Simulation summary

MnNi3 (I4/mmm) by PET-OMat-S (machine-learned potential) -> average volume per atom 11 Å^3/atom; vs experiment: MnNi3 (Pm-3m): volume 11.60 Å³/atom (diffraction)
La2Sc4Ge3O2 (I4/mmm, #139) by PBEsol -> elastic stiffness c33 144.3 GPa, elastic stiffness c44 41.95 GPa, Poisson's ratio (Voigt–Reuss–Hill average) 0.243, longitudinal wave speed cL in a polycrystal 5.401 km/s, transverse sound velocity vt of the polycrystalline aggregate 3.148 km/s, Debye temperature (elastic) 385.7 K
V2AlC MAX phase (P63/mmc), Si substituting for C, 1 in 8 by OFR2 -> density of states within about 0.4 eV of the Fermi energy 0.613 states/eV per atom
ordered Hf0.5Zr0.5SeTe (Pm, #6) by r2SCAN+D3(BJ) -> average volume per atom 28 Å^3/atom